DFT results

With PET-MAD-S 1.6 (machine-learned potential), we obtain for Al13P2 [R-3m] a lowest optical phonon at the zone centre (negative if imaginary) of -147.3 cm⁻¹.
Calculations on monoclinic C₁₄H₈Se₂ [#14] (constrained to the C₁₄H₈S₂ lattice) with HSE06+D3(BJ) yield a bulk modulus of 16 GPa.
With Stillinger-Weber (force field), we obtain for CdZn4S3Se2 [I-4m2] a shear modulus (Hill average) of 27.94 GPa, a Young's modulus (Hill average) of 74.53 GPa, an elastic constant C11 of 120.5 GPa, an elastic constant C12 of 47.80 GPa, an elastic constant C13 of 57.97 GPa and an elastic constant C33 of 104.6 GPa.
With r2SCAN meta-GGA, we obtain for H3Se2 [P1] an electron effective mass of 0.62 m_e.
Calculations on tetragonal CuSrO₂ with SevenNet-l3i5 (machine-learned potential) yield a volume of 14 Å³/atom.
With mBEEF, we obtain for orthorhombic Ni₅Fe [#65] a magnetic moment of 1.1 μB/atom.
With rSCAN, we obtain for tetragonal Mn₂WGe [#123] a bulk modulus of 270 GPa.
With GGA-PBEsol, we obtain for tetragonal MoTaV₄Zr₂Ge₄ [#107] a bulk modulus of 184 GPa.
With HSE06 hybrid DFT, we obtain for rhombohedral Al₂Ga₃P₄As [#160] (remark: doubtful: it includes the strain energy of another functional's geometry) a formation energy of -0.6 eV/atom.
Calculations on monoclinic BiBaO₃ [#12] (uniaxial [001] strain of -3%) with GGA-PBEsol yield a volume of 16 Å³/atom. When unstrained BiBaO3 (C2/m) is measured, the volume is 16.35 Å³/atom (diffraction).
Calculations on monoclinic Ta₂BaS₆ [#12] ((100) biaxial strain, ε = -1%) with HSE06 hybrid DFT yield a lattice constant a of 11.90 Å, a lattice constant b of 4.668 Å, a lattice constant c of 9.306 Å, a density of 4.799 g/cm³, a mean distance to the nearest neighbour of 2.396 Å and a shortest distance from Ta to its first shell of neighbours of 2.252 Å.
Calculations on monoclinic Ge₂S₂SeTe [#6] ((100) biaxial strain, ε = +1.5%) with r2SCAN+D3(BJ) yield a lattice constant a of 6.233 Å, a lattice constant b of 3.461 Å, a lattice constant c of 6.477 Å, a density of 4.943 g/cm³, a mean distance to the nearest neighbour of 2.465 Å and a shortest distance from Ge to its first shell of neighbours of 2.367 Å.